DFT results

MgCoGa in I4mm, on the lattice of MgRuGa / PBEsol+SOC / calculated electronic band gap 0.0 eV
Co2AlGe2 in P-3m1, No. 164, (0001) in-plane biaxial strain of +1% / DFT-PBEsol / electronic density of states near the Fermi level (within about 0.2 eV) 0.368 states/eV per atom / E_strain 2.196 meV/atom / average in-plane stress (σxx + σyy)/2 (tensile > 0) 2.550 GPa
M'-type LuTaO4 / DFT-PBEsol / V/N 12 Å³ per atom [experiment: volume = 11.92 Å³/atom (diffraction)]
SrZn2Ag3 in P6/mmm, No. 191, in the unit cell of SrMg2Ag3 / DFT-PBEsol / basal-plane resistivity due to electron-phonon scattering at 300 K 18.74 μΩ cm / e-ph resistivity at 300 K (I ∥ c) 8.445 μΩ cm / λep 0.435 / electron MFP at 300 K 10.12 nm
Ga2Al2AsSb3 in P3m1, +1% biaxial strain in the (11-20) plane / DFT-r2SCAN / V/N 28 Å³ per atom
Ga2BSb3 in P3m1, No. 156 / DFT-PBEsol / electronic density of states near the Fermi level (within about 0.2 eV) 0.047 states/eV per atom / VRH shear modulus G 37.66 GPa / E_VRH 94.01 GPa / single-crystal elastic constant C11 111.6 GPa / single-crystal elastic constant C12 36.12 GPa / single-crystal elastic constant C13 31.74 GPa
Pb4SSe2Te in Pmm2, No. 25 / DFT-HSE06 / V/N 30 Å³ per atom
InAl2NAs2 in Imm2, No. 44 / DFT (LDA) / V/N 19 Å³ per atom
Cu2La2Sb2N in I4/mmm / PET-OMAD-S (machine-learned potential) / VRH shear modulus G 14.16 GPa / E_VRH 39.85 GPa / single-crystal elastic constant C11 98.35 GPa / single-crystal elastic constant C12 96.19 GPa / single-crystal elastic constant C13 34.86 GPa / single-crystal elastic constant C33 122.7 GPa
CoNi3Fe2 in P2/m, No. 10 / SevenNet-l3i5 (machine-learned potential) / wavenumber of the lowest-lying optical phonon at the Brillouin zone centre (negative if imaginary) 89.34 cm-1
MnPd2In in Fm-3m, at 5 GPa / DFT-r2SCAN / total magnetic moment per atom 1.1 Bohr magnetons per atom
9R perovskite BaSiO3, (11-20) in-plane biaxial strain of +1.2% / DFT-r2SCAN / V/N 12 Å³ per atom
ScGe2SbSe5 in Cm / optB88-vdW / wavenumber of the lowest-lying optical phonon at the Brillouin zone centre (negative if imaginary) -53.47 cm-1
orthorhombic SiS2, -1.5% uniaxial deformation along [100] / HSE06+D3 / calculated smallest direct gap 4.512 eV
LaBiO2Te in I4mm / DFT-HSE06 / effective mass of electrons 0.21 mₑ
HgCu4 in I4/m, No. 87, -2% uniaxial deformation along [110] / DFT-r2SCAN / wavenumber of the lowest-lying optical phonon at the Brillouin zone centre (negative if imaginary) 103.7 cm-1